Calculated properties

| Compound | Space group | Case | Functional | Remark | Result | lab value |
|---|---|---|---|---|---|---|
| As5 Co2 Mn3 | #166 | - | r2SCAN | - | energy of formation -0.34 eV/atom | - |
| Co2 Fe1 Si3 | #19 | (010) facet | r2SCAN | - | work function 4.55 eV | - |
| Be1 N2 Si1 | #26 | H in an interstitial position (H_i) | r2SCAN | in a cell of 24 atoms | binding energy of one added H atom -3.51 eV; volume that one added H atom takes up 2.8 Å³ | - |
| Mg1 O2 Zn1 | #129 | - | r2SCAN | - | volume 9.6 Å³/atom | - |
| Ca2 Hf7 O16 | #163 | - | r2SCAN | - | bulk modulus 195 GPa | - |
| MgBe3S4 | I-42m | - | HSE06 | - | volume 16.2 Å³/atom | - |
| Ge8 Ru1 Si3 Y12 | #38 | (001) facet | r2SCAN | on the second side of (001), with the saddle 1.00 eV below the gas | barrier to splitting gaseous N2 in r2SCAN 0.00 eV | - |
| Fe1 Li3 Ni1 O8 Sc3 | #5 | - | r2SCAN+U | - | volume 9.9 Å³/atom | - |
| In2 S2 Se1 | #160 | - | r2SCAN | - | density 4.75 g/cm³; energy above competing phases 20 meV/atom; cohesive energy 3.37 eV/atom | - |
| B4 Bi2 Na1 Ta11 | #47 | - | r2SCAN | - | mean surface energy of the equilibrium shape 0.72 J/m²; share of the equilibrium shape on its main form of face 76 %; flatness of the equilibrium shape 5.77; elongation of the equilibrium shape 1.09; sphericity of the equilibrium shape 0.56; formation energy of a 5 nm particle -0.230 eV per atom | - |
| Sc2Ga4O9 | C2/m | - | HSE06 | - | calculated least direct gap 4.57 eV; calculated band gap with spin-orbit coupling 4.57 eV; density 4.99 g/cm³; energy above competing phases 11 meV/atom | - |
| GeSe | P-3m1 | - | r2SCAN+D4 | - | energy of formation -0.22 eV/atom | GeSe (Pnma): formation enthalpy = -50.3 kJ/mol (298.15 K) |
| H1 Na1 | #225 | - | r2SCAN+rVV10 | - | density 1.48 g/cm³; energy above competing phases -308 meV/atom; cohesive energy 2.05 eV/atom | density = 1.36 g/cm³ (rock-salt), cohesive energy = 91.8 kcal/mol (298 K) |
| B3 Mn1 | #12 | - | r2SCAN | - | energy of formation -0.17 eV/atom | - |
| Cr3 Mg1 N4 | #221 | (100) facet | r2SCAN | - | surface energy 1.44 J/m2 | - |
| Cd1 Fe1 Pd6 Pt4 | #123 | - | r2SCAN | - | shear modulus 60 GPa; Young's modulus 164 GPa | - |
| Dy2 O3 | #62 | - | r2SCAN | - | volume 12.7 Å³/atom | Dy2 O3 (Ia-3): volume = 15.01 Å³/atom (diffraction) |
| Ba2 Ir1 O4 | #139 | - | r2SCAN | - | density 8.19 g/cm³; energy above competing phases 14 meV/atom; cohesive energy 5.35 eV/atom; states at Fermi level 0.38 per eV per atom | - |
| In3 S3 Si4 | #164 | - | r2SCAN+rVV10 | - | net moment 0.00 μB/atom | - |
| Ba6 Pt5 Te16 | #12 | neutral Ba vacancy (V_Ba), Ba-rich growth conditions | r2SCAN | - | defect formation energy 5.21 eV | - |
| Gd1 H1 O1 | #129 | - | r2SCAN | - | bulk modulus 94 GPa | - |
| Ca3 Mg21 Mn4 O32 | #65 | - | HSE06 | - | volume 10.3 Å³/atom | - |
| Mo1 N2 Zn1 | #186 | (0001) facet | r2SCAN | may be polar | surface energy 1.80 J/m2 | - |
| Hf5 O24 Sn7 | #3 | - | r2SCAN+rVV10 | - | energy of formation -2.72 eV/atom | - |
| Cs1 Mg1 O4 Ta1 | #82 | Al at the Mg position (Al_Mg) | r2SCAN, against HSE06's band edges | - | defect's donor level, below the conduction-band bottom 0.96 eV; defect's deepest level, from the nearer band edge 0.96 eV | - |
| Nb2CP MAX phase | - | (10-10) facet | r2SCAN | on (10−10), with the saddle 0.27 eV below the gas | barrier to splitting gaseous H2O in r2SCAN 0.00 eV | - |
| Nb1 Ni1 Se2 | #53 | - | r2SCAN+rVV10 | - | density 6.64 g/cm³; energy above competing phases 69 meV/atom; cohesive energy 4.99 eV/atom; states at Fermi level 0.26 per eV per atom | - |
| Bi1 Cs1 O2 | #148 | - | r2SCAN+rVV10 | - | calculated band gap 2.67 eV | - |
| Hf3 S4 | #65 | - | r2SCAN | - | net moment 0.00 μB/atom | - |
| Cl12 Hf1 Mo6 S14 | #12 | - | HSE06 | - | calculated band gap 2.85 eV | - |
| Cu6 Li2 Mg6 Ni1 Sn7 | #146 | - | RPBE | - | adsorption energy of H by RPBE -0.42 eV | - |
| B1 Be1 C1 Ca1 N1 | #127 | - | r2SCAN | - | bulk modulus 132 GPa | - |